DFT results

PBE+D3(BJ) predicts that VHfTaS6 (P3m1) has a D_calc of 5.918 g/cc, a ⟨dNN⟩ of 2.453 angstrom, a cell parameter a of 3.394 angstrom, a lattice parameter c of 16.95 angstrom and a mean distance d_avg of the 3 nearest atoms from the S site of 2.453 angstrom.
rev-vdW-DF2 predicts that SnReS2Se2 (P3m1) has a D_calc of 6.583 g/cc, a ⟨dNN⟩ of 2.539 angstrom, a cell parameter a of 3.611 angstrom, a lattice parameter c of 11.77 angstrom and a mean distance d_avg of the 6 nearest atoms from the Re site of 2.496 angstrom.
Experimentally, RbBe2BO3F2 (R32) has a = 4.434, c = 19.758 Å (R32, single crystal, X-ray diffraction). GGA-PBEsol predicts that RbBe2BO3F2 (R32) has a D_calc of 2.940 g/cc, a ⟨dNN⟩ of 1.609 angstrom, a cell parameter a of 4.448 angstrom, a lattice parameter c of 19.81 angstrom and a mean distance d_avg of the 6 nearest atoms from the Rb site of 2.835 angstrom.
GGA-PBE gives Ag2 S6 Sn1 W1 (R3) a D_calc of 5.558 g/cc, a ⟨dNN⟩ of 2.417 angstrom, a cell parameter a of 6.562 angstrom, a lattice parameter c of 17.08 angstrom and a mean distance d_avg of the 6 nearest atoms from the Sn site of 2.713 angstrom.
GGA-PBE predicts that Ga3N2P (Imm2) has a D_calc of 5.160 g/cc, a ⟨dNN⟩ of 2.041 angstrom, a cell parameter a of 3.438 angstrom, a cell parameter along the b axis of 10.36 angstrom, a lattice parameter c of 4.848 angstrom and a d_avg (Ga site to first-shell neighbours) of 2.017 angstrom.
GGA-PBEsol predicts that Hf1 Lu2 O7 Si1 (Cm) has a D_calc of 7.190 g/cc, a ⟨dNN⟩ of 1.852 angstrom, a cell parameter a of 6.711 angstrom, a cell parameter along the b axis of 9.042 angstrom, a lattice parameter c of 5.187 angstrom and a β (conventional cell) of 101.2 degrees.
GGA-PBE predicts that S8 Sn3 V1 (R-3m) has a D_calc of 3.930 g/cc, a ⟨dNN⟩ of 2.490 angstrom, a cell parameter a of 7.473 angstrom, a lattice parameter c of 17.39 angstrom and a mean distance d_avg of the 6 nearest atoms from the V site of 2.410 angstrom.
GGA-PBEsol predicts that Al2 Ga1 La1 O6 (R3) has a D_calc of 5.736 g/cc, a ⟨dNN⟩ of 1.958 angstrom, a cell parameter a of 5.176 angstrom, a lattice parameter c of 13.42 angstrom and a mean distance d_avg of the 6 nearest atoms from the La site of 2.500 angstrom.
In experiments on Sc2O3 (cubic, Ia-3), the density is 3.864 g/cm³ (298 K). r2SCAN meta-GGA gives Sc2O3 (Pna21) a D_calc of 3.717 g/cc, a ⟨dNN⟩ of 2.011 angstrom, a cell parameter a of 5.405 angstrom, a cell parameter along the b axis of 9.173 angstrom, a lattice parameter c of 9.940 angstrom and a d_avg (Sc site to first-shell neighbours) of 2.115 angstrom.
Measurements on LiFeO2 (cubic, Fm-3m) find a density of 4.368 g/cm³ (single crystal). GGA-PBEsol predicts that lithium iron(III) oxide (LiFeO2) (R-3m) has a D_calc of 4.968 g/cc, a ⟨dNN⟩ of 1.959 angstrom, a cell parameter a of 2.797 angstrom, a lattice parameter c of 14.03 angstrom and a mean distance d_avg of the 6 nearest atoms from the Fe site of 1.921 angstrom.
When Ce1 Ni2 Si2 (I4/mmm) is measured, a = 4.026, c = 9.556 Å (diffraction). GGA-PBEsol predicts that Ce1 Ni2 Si2 (I4/mmm) has a D_calc of 6.940 g/cc, a ⟨dNN⟩ of 2.456 angstrom, a cell parameter a of 3.991 angstrom, a lattice parameter c of 9.422 angstrom and a mean distance d_avg of the 5 nearest atoms from the Si site of 2.325 angstrom.
GGA-PBEsol predicts that C1 Hf2 O6 (C2) has a D_calc of 6.496 g/cc, a ⟨dNN⟩ of 1.620 angstrom, a cell parameter a of 8.729 angstrom, a cell parameter along the b axis of 5.888 angstrom, a lattice parameter c of 4.789 angstrom and a β (conventional cell) of 105.0 degrees.